With GGA-PBEsol, we obtain for the (110) surface of NbMo (space group Pm-3m) (11.3 Å film) an electron work function of 4.54 eV.
With HSE06+D3, we obtain for a sheet of 16H polytype of CdI2 (space group P63mc) (3 layers) a theoretical minimum direct energy gap of 3.539 eV. As measured, CdI2 (4-layer polytype, P-3m1) has a smallest direct gap of 3.6 eV (film, 150 nm, 295 K, optical absorption).
Calculations on Co1 Nb2(101) (space group I4/mcm) (5.7-Å-thick slab) with HSE yield an electron work function of 4.10 eV.
Calculations on a Ti-on-Mn substitution (Ti_Mn) in B2 MnPd (substituted fraction x = 1/16) with GGA-PBEsol (remark: not the ground state) yield a near-Fermi-level density of states (DOS, window half-width ≈ 0.4 eV) of 0.675 states/eV per atom, a spin polarization near E_F of -41.47 %, a net spin magnetisation per cell of 64.84 Bohr magnetons and a maximum site-projected spin moment of 3.969 Bohr magnetons.